Computed values

ZrTiIr (space group Imma), (211) surface; r²SCAN; surface energy: 2.27 J/m2
NbCoSn (space group F-43m), (110) surface; HSE06, as a correction to r2SCAN+rVV10; ionisation energy by HSE06: 4.97 eV; electron affinity by HSE06: 3.52 eV
Sm3SbO7 (space group Cmcm); r²SCAN; binding energy of a hydrogen-like donor: 16.73 meV; orbital radius of a hydrogen-like donor: 15.7 Å; static permittivity that screens a point charge: 27.8
Hf2Ni3Si (space group P63/mmc); the RPA on the rivals' mixture (on r2SCAN's orbitals); energy above the rivals' mixture by the RPA: 52 meV per atom
CaY2O4 (space group Fd-3m); HSE06 with spin-orbit coupling where it matters, at 300 K; density-of-states mass of the electrons in HSE06: 0.52 mₑ
Sc2Ta2C3 (space group C2/m); r²SCAN; magnetic moment: 0.00 μB/atom
CoGeO3 (space group C2/c); r²SCAN; volume: 11.0 Å³/atom [experiment: volume 11.11 Å³/atom (diffraction)]
MnFe2Sn3 (space group Cmmm), (001) surface; r²SCAN (remark: on the MnFe2Sn side of (001), next to Fe and Mn); energy of H2O's fragments side by side in r2SCAN: -1.56 eV
antifluorite Li2O, neutral V_Li; r²SCAN; change of the net moment by a vacancy: 0.00 μB
Hg2NpO4 (space group C2/c); r2SCAN+rVV10; density: 9.69 g/cm³; energy above competing phases: 45 meV/atom; cohesive energy: 4.34 eV/atom
SrLa2WO7 (space group P2_1/c); r²SCAN; formation energy: -3.28 eV/atom
Co5Si2B (space group I4/mcm), dilute Cr impurity; r²SCAN; heat of solution of Cr: 0.30 eV; heat of solution of Cr at saturation: 0.58 eV; change of volume by one atom of Cr: 3.2 Å³